In the lab, Si (Fd-3m) shows a band gap of 1.12 eV (diamond structure). When diamond cubic silicon is calculated with GFN1-xTB (tight binding), the calculated band gap is 0.58 eV. Measurements on FeTa2O6 (P42/mnm) find a volume of 11.52 Å³/atom (diffraction). We ran GGA-PBEsol on tapiolite iron(II) tantalate and found that its volume is 11.4 Å³ per atom. When a (110) slab of thortveitite-type indium germanate (5.3 Å film) is calculated with GGA-PBE, the mean distance to the nearest neighbour is 1.844 Å, the distance between the film's outermost nuclei is 4.479 Å and the shortest distance between two atoms is 1.768 Å. When a (11-20) slab of rhombohedral ordered ZnSe0.5Te0.5 (space group R3m, No. 160) (4.2 Å film) is calculated with HSE06@PBE, the electron affinity is 3.02 eV. When rhombohedral ordered In0.5Ga0.5S (space group R3m, No. 160) is calculated with rev-vdW-DF2, the mean electron effective mass is 0.15 electron masses. We ran GGA-PBEsol on a neutral Fe-on-Ru antisite (FeRu) in cubic intermetallic Fe7Ru (space group Im-3m, No. 229) (32-atom cell) and found that its mean outward shift of the defect site's first shell of neighbours is -0.029 Å and its largest shift of a host atom is 0.029 Å. We ran GGA-PBEsol on a (010) slab of monoclinic PtNiGeSi (space group P21/m, No. 11) (3.5 Å film) and found that its density of states within about 0.2 eV of the Fermi level is 0.400 states/eV per atom. We ran GGA-PBEsol on the neutral Si self-interstitial (Si_{i}) in orthorhombic Co3NiSi8 (cobalt nickel silicide) (space group Pmmm, No. 47) (24-atom cell) and found that its largest shift of a host atom is 0.290 Å. When AlIn3Sb3N (space group R3m) is calculated with MACE-MPA-0 (machine-learned potential), the transverse speed of sound in a polycrystal is 1.700 km/s and the elastic Debye temperature is 187.6 K. When a neutral Ge vacancy (next to 1 C) in Ge3C (space group P63mc) (32-atom cell) is calculated with GGA-PBEsol, the largest shift of a host atom is 0.527 Å. When a (11-20) slab of trigonal ordered Cd0.5Zn0.5S (space group P3m1, No. 156) (5.9 Å film) is calculated with PBE0@PBE, the ionization potential is 7.22 eV. When the (110) surface of CaGa2C2 (space group P2/m) (10.2 Å film) is calculated with GGA-PBEsol, the density of states within about 0.2 eV of the Fermi level is 0.236 states/eV per atom. When a (11-20) slab of trigonal ordered Hg0.5Zn0.5Se0.5Te0.5 (space group P3m1, No. 156) (4.3 Å film) is calculated with rSCAN, the ionization potential is 5.88 eV. We ran r²SCAN on a (100) slab of monoclinic tungsten diarsenide (WAs2) (space group C2/m, No. 12) (12.0 Å film) (remark: doubtful: it includes the strain energy of another functional's geometry) and found that its surface energy is 1.22 J/m². When tetragonal bismuth oxytelluride (Bi2O2Te) (space group I4/mmm, No. 139) is calculated with PBE+D4, the density of states within about 0.2 eV of the Fermi level is 0.038 states/eV per atom. When trigonal HgSnNP (space group P3m1, No. 156) is calculated with PET-MAD-S 1.6 (machine-learned potential), the lowest optical phonon at the zone centre (negative if imaginary) is 45.15 cm⁻¹. We ran DFT-LDA on an Au atom occupying a Sn lattice site (AuSn) in rhombohedral ordered Sn0.5Ge0.5Se0.5Te0.5 (space group R3m, No. 160) (1 in 7) and found that its calculated widest gap near the Fermi level is 0.324 eV and its calculated gap between filled and empty levels is 0.000 eV. We ran optB88-vdW on monoclinic ordered HfS0.5Se1.5 (space group C2/m, No. 12) (remark: doubtful: it includes the strain energy of another functional's geometry) and found that its formation energy is -1.55 eV per atom. When tetragonal BiSi2TaO8 (space group I-4m2, No. 119) is calculated with MACE-MPA-0 (machine-learned potential), the shear modulus (Hill average) is 68.18 GPa, the Young's modulus (Hill average) is 182.9 GPa, the elastic constant C11 is 315.6 GPa, the elastic constant C12 is 85.07 GPa, the elastic constant C13 is 136.4 GPa and the elastic constant C33 is 414.8 GPa. When a (110) slab of tetragonal silicon diselenide (SiSe2) (space group I-42d, No. 122) (10.0 Å film) is calculated with PBE0@PBE, the calculated smallest direct gap is 3.671 eV. When the (100) surface of PdNiGe2 (space group Pmn21) (3.5 Å film) is calculated with r²SCAN, the density of states within about 0.2 eV of the Fermi level is 0.614 states/eV per atom. When a (100) slab of monoclinic Pb6S5Se (space group C2/m, No. 12) (19.2 Å film) is calculated with LAK, the calculated band gap is 0.85 eV. When a (100) slab of tetragonal MgTe3 (magnesium telluride) (space group P-421m, No. 113) (11.7 Å film) is calculated with PET-OMat-S (machine-learned potential) (remark: doubtful: the cells may differ in a second way, such as a distortion that only some of them made, so their differences needn't come from the stated change), the surface energy is -0.08 J/m². We ran PET-OMat-S (machine-learned potential) on a (100) slab of orthorhombic Ti2Mo2CN (space group Imm2, No. 44) (6.3 Å film) and found that its surface energy is 1.90 J/m². We ran GGA-PBEsol on monoclinic Si4Ge3C (space group Pm, No. 6) and found that its calculated band gap is 0.00 eV. We ran GFN1-xTB (tight binding) on a neutral C-on-Si antisite (next to 4 Ge) in Si3CGe2 (space group P3m1) (24-atom cell) and found that its density of states within about 0.4 eV of the Fermi level is 0.117 states/eV per atom. We ran r²SCAN on a neutral Ag-on-Cu antisite (AgCu) in orthorhombic intermetallic AgCu2Sn (space group Cmcm, No. 63) (32-atom cell, from the pure elements) (remark: doubtful: it includes the strain energy of another functional's geometry) and found that its formation energy is 0.23 eV. We ran GGA-PBEsol on the (11-20) surface of Si2GeSn (space group P3m1) (4.0 Å film, hydrogen-capped) and found that its calculated band gap is 2.47 eV. When a neutral H interstitial defect (H_{i}) in cubic tin (Sn) (space group Fm-3m, No. 225) (27-atom cell) is calculated with GGA-PBE, the density of states within about 0.4 eV of the Fermi level is 0.548 states/eV per atom. When a neutral As vacancy (next to 1 Al and 3 Ga) in GaAl2PAs2 (space group P3m1) (24-atom cell) is calculated with GGA-PBEsol, the mean outward shift of the defect site's first shell of neighbours is -0.177 Å and the largest shift of a host atom is 0.447 Å. When an Al atom occupying a Si lattice site (AlSi) (site 1 of 2) in monoclinic ordered Ge0.25Si0.75O2 (space group P2/m, No. 10) (1 in 12) is calculated with GGA-PBEsol, the lattice constant a is 4.259 Å, the lattice constant b is 2.740 Å, the lattice constant c is 8.543 Å, the mean distance from the doped site to its 6 nearest neighbours is 1.871 Å and the change in volume per atom is 0.902 %. When rhombohedral ordered In0.4Ga0.2Al0.4As (space group R3m, No. 160) is calculated with MACE-MPA-0 (machine-learned potential) (remark: without LO-TO splitting), the highest zone-center phonon frequency is 335 cm⁻¹.